According to PBE, a neutral Si antisite on the W site (Si(W)) (next to 1 Ge and 9 Si) in MoW₂GeSi₅ (space group Cm) (27 atoms per supercell) has a mean outward shift of the defect site's first shell of neighbours of 0.035 Å and a largest shift of a host atom of 0.202 Å.
According to PBEsol, a neutral As-site vacancy (V(As)) (site 1 of 2) in ordered InAs₀.₄Sb₀.₆ (space group Cm) (30-atom host supercell, chemical potentials taken from the elemental phases) (remark: doubtful) has a formation energy of 2.0 eV.
According to r2SCAN, a neutral O interstitial (Oᵢ) in Al₂Ga₂N₂AsP (space group P2) (32-atom host supercell, chemical potentials taken from the elemental phases) has a formation energy of -1.1 eV.
At the LDA level, the (110) surface of ordered CdS₀.₅Se₀.₅ (space group P4/mmm) (5.5 Å thick) (remark: doubtful: it includes the strain energy of another functional's geometry) shows a surface energy of 0.4 J/m2.
At the revPBE+D3(BJ) level, a neutral F vacancy (next to 6 F and 3 Lu) in LuF3 (space group P-3c1) (24-atom cell, F-rich) (remark: doubtful: it includes the strain energy of another functional's geometry) shows a formation energy of 6.3 eV.
At the HSE06@PBE level, the (110) surface of ZnO (space group P42/mnm) (9.8 Å film) shows an electron affinity of 4.5 eV. Measurements on ZnO (P63mc) find an electron affinity of 4.35 eV (approximate).
According to PBE, a 2D sheet of PtZr₃SeS₇ has an electron affinity of 5.5 eV.
According to HSE06, ordered W₀.₅Mo₀.₅S₂ (space group P6̄m2) (+2% biaxial strain in the (0001) plane) has a calculated widest gap near the Fermi level of 1.102 eV and a calculated gap between filled and empty levels of 1.102 eV. As measured, unstrained W0.5Mo0.5S2 (alloy, P63/mmc) has a band gap of 1.4 eV (photoluminescence at ambient conditions).
According to PBE, the (010) surface of brookite TiO₂ (space group Pbca) (13.9 Å thick) has a surface energy of 0.8 J/m2. When TiO2 (brookite, Pbca) is measured, the mean surface energy is 1 J/m² (calorimetry).
At the MACE-MPA-0+D3(BJ) (machine-learned potential) level, HgSbS₃ (space group P1̄) shows a shear modulus (Hill average) of 12.67 GPa, a Young's modulus (Hill average) of 32.98 GPa and a Poisson's ratio (Hill average) of 0.302.
At the MACE-MPA-0 (machine-learned potential) level, ordered Mg₁.₅Zn₀.₅SnO₄ (space group Pm) shows a highest zone-centre vibration of the computed cell of 666.2 cm⁻¹ and an energy of mixing from Mg2SnO4 and Zn2SnO4 in the Pbam structure of 7.192 meV/atom.
At the PBEsol level, P incorporated on the B sublattice (P(B)) (6-fold site) in FeB₄ (space group Pnnm) (dopant: P, 12.5%) shows a lattice constant a of 5.091 Å, a lattice constant b of 5.494 Å, a lattice constant c of 2.969 Å, a mean distance from the doped site to its nearest neighbour of 1.898 Å and a change in volume per atom of 15.30 %.
According to PBEsol, a neutral S antisite on the Ta site (S(Ta)) in a sheet of TaS₂ (Ta-rich limit, 36-atom supercell) has a formation energy of 5.9 eV.
According to PBEsol+D3, the (101̄0) surface of wurtzite HgTe (12.0 Å thick) has a surface energy of 0.3 J/m2.
At the PBE+D3(BJ) level, a 2D sheet of H₂CdO₂ (space group P3̄m1) (3-layer) shows an electron affinity of 2.5 eV.
At the PBE level, the (112̄0) surface of NiPd (space group R3̄m) (6.7 Å thick) shows a work function of 4.5 eV.